Calculated properties

[r²SCAN+rVV10] CuCd₂InSe₄ (Cm): volume = 26.2 Å3/atom
[r²SCAN, quasi-harmonic to first order] SmTa₂₆C₂₇ (P3̄m1): direction-averaged linear expansion coefficient α_L(300 K) computed with the r2SCAN functional = 6.5 ×10⁻⁶ K⁻¹, average linear thermal expansion coefficient from 300 to 1000 K calculated with r2SCAN = 7.5 ×10⁻⁶ K⁻¹, r2SCAN-calculated mean Grüneisen constant at 300 K = 2.25, constant-volume thermal pressure coefficient at 300 K from the r2SCAN functional = 6.23 MPa/K
[the study of adsorption in HSE06 (starting from r²SCAN's structures)] CsC8 (P6222), (0001) surface (remark: on one of two sides that nearly tie): ΔE_O* (HSE06) = 1.33 eV
[r2SCAN] Hf₂V₃Re (P6₃/mmc), (0001) slab: surface energy σ = 2.77 J/m^2
[a fit to the RPA's screening (on r²SCAN's bands)] NaAlTe2 (I4/mcm): range-separation parameter = 1.13 Å⁻¹
[PBEsol] Ni4Cu14Be16TlBi (P4mm): theoretical density = 7.30 g/cm^3, E_compound − E_competing phases = 37 meV per atom, density of states at the Fermi level = 0.34 per eV per atom
[r2SCAN] BaSiO₃ (P6₃/mmc): shear modulus = 44 GPa, tensile modulus = 116 GPa
[r²SCAN+rVV10] InAlSe₃ (P6₁): volume = 26.6 Å3/atom
[a hybrid's calculation of manganese's light (HSE06 ΔSCF on r²SCAN+U's structure, scaled to measurement)] Mg₂ZnO₃ (Pnma), ion: Mn2+, site: Mg: photon energy of Mn(II) emission = 1.73 eV
[r²SCAN+rVV10] AgW₁₉Te₆Se₃₂ (R3): magnetization M = 0.00 μB/atom
[PBEsol] LuTi30C31 (R-3): theoretical density = 5.31 g/cm^3, density of states at the Fermi level = 0.14 per eV per atom
[r2SCAN] Fe₂BeAl₃ (Fd3̄m): volume = 12.5 Å3/atom